DFT results

- Ge5C3 (space group R3m): HSE (remark: without LO-TO splitting) ω_max(Γ) 755 cm⁻¹
- Cs2Na2SeTe (space group P4mm): GGA-PBEsol (remark: without LO-TO splitting) ω_max(Γ) 182 cm⁻¹
- LaIrH6 (lanthanum iridium hydride) (space group R-3m), under biaxial strain of -1.2% in the (11-20) plane: r²SCAN+D3(BJ) (remark: without LO-TO splitting) ω_max(Γ) 2173 cm⁻¹
- ScZrBi intermetallic (space group I4/mmm): r²SCAN (remark: without LO-TO splitting) ω_max(Γ) 222 cm⁻¹
- BaB2SiSe6 (space group P1): GGA-PBEsol (remark: without LO-TO splitting) ω_max(Γ) 625 cm⁻¹
- In3AlS6 (indium aluminum sulfide) (space group Cm), pressure: 4 GPa: r²SCAN+D3(BJ) (remark: without LO-TO splitting) ω_max(Γ) 557 cm⁻¹
- AgSc2AsSe2 (space group I-4m2): BEEF-vdW (remark: without LO-TO splitting) ω_max(Γ) 264 cm⁻¹
- 3R-WS2 (space group R3m): r²SCAN+D3(BJ) (remark: without LO-TO splitting) ω_max(Γ) 438 cm⁻¹; vs observed: WS2 (P63/mmc): highest zone-centre phonon 438.3 cm⁻¹ (powder, 300 K, infrared reflectance)